{"compound": "GeS2Sb2Te2", "space_group": "R3m, No. 160", "system": "shear strain of +2.4% between the [11-20] and [0001] directions", "method": "r2SCAN+rVV10", "remark": "without LO-TO splitting", "ω_max(Γ) [cm⁻¹]": 249}
{"compound": "D022 VAl3", "space_group": "I4/mmm", "method": "optB88-vdW", "remark": "without LO-TO splitting", "ω_max(Γ) [cm⁻¹]": 368}
{"compound": "As2BIn2N", "space_group": "Cm, No. 8", "method": "PBEsol", "remark": "without LO-TO splitting", "ω_max(Γ) [cm⁻¹]": 962}
{"compound": "CoPRh", "space_group": "P4/nmm, No. 129", "method": "PET-OMat-S (machine-learned potential)", "remark": "without LO-TO splitting", "ω_max(Γ) [cm⁻¹]": 466}
{"compound": "AlGa3P2Sb2", "space_group": "P3m1, No. 156", "method": "PBEsol", "remark": "without LO-TO splitting", "ω_max(Γ) [cm⁻¹]": 417}
{"compound": "Ge4SSe2Te", "space_group": "Cmmm, No. 65", "method": "PBEsol", "remark": "without LO-TO splitting", "ω_max(Γ) [cm⁻¹]": 181}
{"compound": "NbO5P", "space_group": "P4/nmm, No. 129", "method": "SevenNet-0+D3(BJ) (machine-learned potential)", "remark": "without LO-TO splitting", "ω_max(Γ) [cm⁻¹]": 1109}
{"compound": "InAlB2N4", "space_group": "Pm", "method": "PBEsol", "remark": "without LO-TO splitting", "ω_max(Γ) [cm⁻¹]": 1070}
{"compound": "GeHfO8Si2", "space_group": "Cmmm, No. 65", "method": "PBEsol", "remark": "without LO-TO splitting", "ω_max(Γ) [cm⁻¹]": 882}
{"compound": "CaAg4P2", "space_group": "Cmmm", "system": "+1.6% biaxial strain in the (001) plane", "method": "HSE06", "remark": "without LO-TO splitting", "ω_max(Γ) [cm⁻¹]": 400}
{"compound": "CaIn3Zn", "space_group": "I4mm, No. 107", "method": "PBEsol", "remark": "without LO-TO splitting", "ω_max(Γ) [cm⁻¹]": 217}
{"compound": "CuGa4Pt", "space_group": "P4/mmm, No. 123", "method": "PET-OMat-S (machine-learned potential)", "remark": "without LO-TO splitting", "ω_max(Γ) [cm⁻¹]": 196}
{"compound": "CaMnP2Rh", "space_group": "I-4m2, No. 119", "method": "HSE06", "remark": "without LO-TO splitting", "ω_max(Γ) [cm⁻¹]": 403}
{"compound": "Mo4V", "space_group": "R-3m, No. 166", "method": "PET-OMAD-S (machine-learned potential)", "remark": "without LO-TO splitting", "ω_max(Γ) [cm⁻¹]": 248}
{"compound": "Se4Te2W3", "space_group": "P-3m1, No. 164", "method": "r2SCAN+rVV10", "remark": "without LO-TO splitting", "ω_max(Γ) [cm⁻¹]": 269}
{"compound": "AlIn3NSb3", "space_group": "Amm2, No. 38", "system": "shear strain of +1.5% between the [010] and [001] directions", "method": "PET-OMAD-S (machine-learned potential)", "remark": "without LO-TO splitting", "ω_max(Γ) [cm⁻¹]": 446}
{"compound": "Mg2S4SeZn3", "space_group": "R3m, No. 160", "method": "r2SCAN", "remark": "without LO-TO splitting", "ω_max(Γ) [cm⁻¹]": 387}
{"compound": "Hg4Se2Te5Zn3", "space_group": "R3m, No. 160", "system": "ε_biax = +2.4% in the (11-20) plane, all other strains zero", "method": "Stillinger-Weber (force field)", "remark": "without LO-TO splitting", "ω_max(Γ) [cm⁻¹]": 280}
{"compound": "O2Sn", "space_group": "Pmn21, No. 31", "method": "PBEsol", "remark": "doubtful; without LO-TO splitting", "ω_max(Γ) [cm⁻¹]": 703, "measured": "O2Sn (P42/mnm): highest zone-centre phonon = 781 cm⁻¹ (Raman)"}
{"compound": "ZrSi2-type Ge2Hf", "system": "ε_biax = +1.5% in the (001) plane, all other strains zero", "method": "r2SCAN", "remark": "without LO-TO splitting", "ω_max(Γ) [cm⁻¹]": 227}
{"compound": "AuSn2", "space_group": "R-3m, No. 166", "system": "shear strain of +1.5% between the [11-20] and [0001] directions", "method": "r2SCAN", "remark": "without LO-TO splitting", "ω_max(Γ) [cm⁻¹]": 106}
{"compound": "Hf2Si", "space_group": "I4/mcm, No. 140", "system": "uniaxially strained by +2% along [110]", "method": "r2SCAN", "remark": "without LO-TO splitting", "ω_max(Γ) [cm⁻¹]": 346}
{"compound": "Al2Ca2Se5", "space_group": "P-3m1, No. 164", "method": "SevenNet-l3i5+D3(BJ) (machine-learned potential)", "remark": "without LO-TO splitting", "ω_max(Γ) [cm⁻¹]": 479}
{"compound": "GaHf2Mn3", "space_group": "R-3m, No. 166", "system": "(0001) plane strained biaxially by -0.5%", "method": "HSE06", "remark": "without LO-TO splitting", "ω_max(Γ) [cm⁻¹]": 338}
{"compound": "Ca2PPt", "space_group": "Amm2, No. 38", "method": "HSE06", "remark": "without LO-TO splitting", "ω_max(Γ) [cm⁻¹]": 323}
{"compound": "ScZrRuFe", "space_group": "F-43m", "system": "-2.25% biaxial strain in the (001) plane", "method": "PBEsol", "remark": "without LO-TO splitting", "ω_max(Γ) [cm⁻¹]": 282}
{"compound": "Mo2Ta3", "space_group": "R-3m, No. 166", "method": "EAM (force field)", "remark": "without LO-TO splitting", "ω_max(Γ) [cm⁻¹]": 219}
{"compound": "BiCaSe3", "space_group": "C2/m, No. 12", "method": "HSE06", "remark": "without LO-TO splitting", "ω_max(Γ) [cm⁻¹]": 233}
{"compound": "Ba2Ag", "space_group": "I4/mmm", "method": "MACE-MPA-0 (machine-learned potential)", "remark": "without LO-TO splitting", "ω_max(Γ) [cm⁻¹]": 76}
{"compound": "CrB-type ScSi", "space_group": "Cmcm, No. 63", "system": "at 7.5 GPa", "method": "PBEsol", "remark": "without LO-TO splitting", "ω_max(Γ) [cm⁻¹]": 438}
{"compound": "Au5Ta", "space_group": "C2/m, No. 12", "method": "HSE06", "remark": "without LO-TO splitting", "ω_max(Γ) [cm⁻¹]": 156}
{"compound": "Hf2SSe2Te", "space_group": "P3m1, No. 156", "method": "r2SCAN+rVV10", "remark": "without LO-TO splitting", "ω_max(Γ) [cm⁻¹]": 296}